DFT results

According to HSE06, monoclinic ordered InGa0.5Al0.5Sb0.5As2.5 in Cm has a theoretical direct band gap of 1.028 eV.
According to DD-r2SCANH, rhombohedral Hg3BeTeS3 in R3m has a theoretical direct band gap of 1.356 eV.
According to r²SCAN, orthorhombic HfLiNO in Pmmn has a theoretical direct band gap of 2.396 eV.
According to HSEsol, shirokshinite (K0.5Na0.5MgSi2O5F) (uniaxial strain ∥ [100]: -1.5%) has a theoretical direct band gap of 7.185 eV.
At the HSE06 level, Tl3In2Cl2Br3 in Cm (+2.4% biaxial strain in the (001) plane, other dimensions held) shows a theoretical direct band gap of 2.721 eV, an elastic strain energy of 4.815 meV atom⁻¹ and an average in-plane normal stress (+ tensile, − compressive) of 0.820 GPa.
At the AK13 level, trigonal ordered Ga0.75Al0.25As in P3m1 shows a theoretical direct band gap of 1.525 eV. In the lab, Ga0.75Al0.25As (alloy, F-43m) shows a band gap of 1.81 eV (film, 300 K, direct, reflectivity).
According to r2SCAN50, BeHgCdSe3 in Imm2 has a theoretical direct band gap of 3.671 eV.
According to r²SCAN, hexagonal BaTe (barium telluride) in P6_3/mmc has a theoretical direct band gap of 1.975 eV.
According to LDA, ZrGeO4 in Cmmm has a theoretical direct band gap of 1.268 eV.
According to SCAN0, orthorhombic PtPdCs4H4 in Cmmm has a theoretical direct band gap of 2.754 eV.
According to GW (G₀W₀@r2SCAN), triclinic GaAgCdSe2S in P1 has a theoretical direct band gap of 1.052 eV.
At the evGW0@r2SCAN level, trigonal Zn3Hg2MgS6 in P3m1 (at 1 gigapascals) shows a theoretical direct band gap of 1.981 eV.
According to PBE0, In5AlN6 in R3 has a theoretical direct band gap of 1.987 eV.
At the HSE06 level, monoclinic CaAlSiN3 (CASN) in P2_1 shows a theoretical direct band gap of 4.782 eV. When CaAlSiN3 (orthorhombic, Cmc21) is measured, the band gap is 4.91 eV.
According to r²SCAN, cubic NbGaSr2O6 in Fm-3m has a theoretical direct band gap of 3.812 eV. As measured, NbGaSr2O6 (I4/m) has a band gap of 3.8 eV (powder, diffuse reflectance).
At the HSE06 level, zinc-blende gallium(III) nitride (+1.5% shear deformation between [110] and [001]) shows a theoretical direct band gap of 2.950 eV. Experiment gives unstrained GaN (β, F-43m) a band gap of 3.23 eV (300 K, direct).
According to HSE06, monoclinic W2OF8 in C2/m (+2.4% equibiaxial strain in (001)) has a theoretical direct band gap of 1.195 eV.
According to HISS, rhombohedral ordered In0.2Ga0.6Al0.2Sb in R3m (-2% equibiaxial strain in (0001)) has a theoretical direct band gap of 0.990 eV, an elastic strain energy of 9.916 meV atom⁻¹ and an average in-plane normal stress (+ tensile, − compressive) of -2.768 GPa.
At the DD-r2SCANH level, cubic ZnBe3Se4 in P-43m (at 12 gigapascals) shows a theoretical direct band gap of 3.727 eV.
At the PBEsol level, orthorhombic GaZnNO in Pmc2_1 shows a theoretical direct band gap of 1.199 eV.
At the HSEsol level, BaCd2S3 in Immm (on the lattice of BaSr2S3) shows a theoretical direct band gap of 1.325 eV.
At the HSE06 level, Hg3Zn3SeTe5 in P3m1 (at 1.5 GPa) shows a theoretical direct band gap of 0.392 eV.
At the mBJ level, cubic PtTiBa2O6 in Fm-3m (with the lattice vectors of Ba2ZrPtO6) shows a theoretical direct band gap of 1.119 eV.
At the evGW@r2SCAN level, tetragonal ordered NaBeAs0.25P0.75 in I4mm (at 3 gigapascals) shows a theoretical direct band gap of 2.735 eV.